DFT results

| Crystal | Symmetry | Method | Cell volume per atom [Å3/atom] | measured |
|---|---|---|---|---|
| Na2Zn3(SeO3)4 | No. 15 | RPBE | 16.8 | volume 14.16 Å³/atom (293 K, diffraction) |
| Fe3Al2Si3O12 | No. 230 | HSEsol | 9.3 | volume 9.51 Å³/atom (diffraction) |
| Tl2S | R3 | DFT (r2SCAN) | 30.6 | volume 28.71 Å³/atom (diffraction) |
| C14 ScMn2 | - | r²SCANh | 18.5 | - |
| Bi4GeTe7 | P-3m1 | vdW-DF3-opt2 | 33.2 | - |
| K3NaSn3Se8 | P4/nbm | MS2 | 31.0 | - |
| La4Cu6MnS10 | P-1 | DFT (PBE) | 19.5 | volume 19.36 Å³/atom (diffraction) |
| YPtSb | F-43m | PBE0 | 23.6 | volume 23.05 Å³/atom (diffraction) |